Simulation summary

Task: estimate the G0W0 with spin-orbit coupling result for tetragonal Ag4SiO4 (P4_2/n).
Answer: theoretical energy band gap 2.00 eV

Q: What does r2SCAN+rVV10 give for CoAl5 (I4/mcm)?
A: The heat of formation is -0.22 eV atom⁻¹.

As measured, Sr(VO)2(PO4)2 (Fdd2) has an ordered moment of 0.9 μB (powder, for V, 1.8 K, saturation magnetization per V).
Q: What does HSE06 give for orthorhombic Sr(VO)2(PO4)2 (Fdd2) (remark: the magnetic order is undecided)?
A: The maximum magnetic moment on an individual atom is 0.72 μB, the spontaneous magnetization is 0.13 T and the ferromagnetic stabilization energy relative to the lowest competing magnetic order is 0.0 meV per magnetic atom.

Task: estimate the r2SCAN+rVV10 result for the neutral sulfur vacancy (V_S) in trigonal Pb5Bi2S8 (P-3m1) (sulfur chemical potential at its upper limit).
Answer: defect formation enthalpy ΔHf 1.92 eV

Q: What does r²SCAN give for monoclinic Sn7Ge16TaO48 (C2)?
A: The theoretical density is 5.05 g/cm^3, the energy relative to competing phases is 89 meV per atom, the crystal binding energy relative to isolated atoms is 4.98 eV atom⁻¹ and the D(EF) is 0.04 per eV per atom.

Q: What does r²SCAN give for the (100) orthorhombic Ca7Ge3N2 surface (Cmmm)?
A: The surface energy per unit area is 0.64 J m-2.

Q: What does r²SCAN give for interstitial H in Y3Ni19B10 (C2/m)?
A: The binding energy of a single interstitial H atom is -0.18 eV, the partial atomic volume of a single added H atom is 2.4 Å^3 and the change in total magnetization of the cell upon insertion of one H atom is 0.00 μB.

Task: estimate the PBEsol result for the (11-21) hexagonal YbAgGe surface (P-62m).
Answer: surface energy per unit area 1.14 J m-2

Task: estimate the r²SCAN result for tetragonal NaCuO (I4/mmm).
Answer: rigidity modulus 25 GPa and Young's modulus 64 GPa

Task: estimate the r2SCAN+rVV10 result for monoclinic HfTi5N4 (C2/m).
Answer: rigidity modulus 128 GPa and Young's modulus 322 GPa

Q: What does r²SCAN give for hexagonal Hf3Co2Au3 (P-62m)?
A: The volume is 16.9 Å³ per atom.

Q: What does the study of a molecule's splitting in DFT (r2SCAN, on a path from the gas that only a learned potential relaxed) give for the (10-10) hexagonal LaNi3Zn2 surface (P6/mmm) (remark: on the LaNi side of (10−10))?
A: The activation barrier Ea for dissociative adsorption of H2S(g) calculated with the r2SCAN functional is 0.00 eV.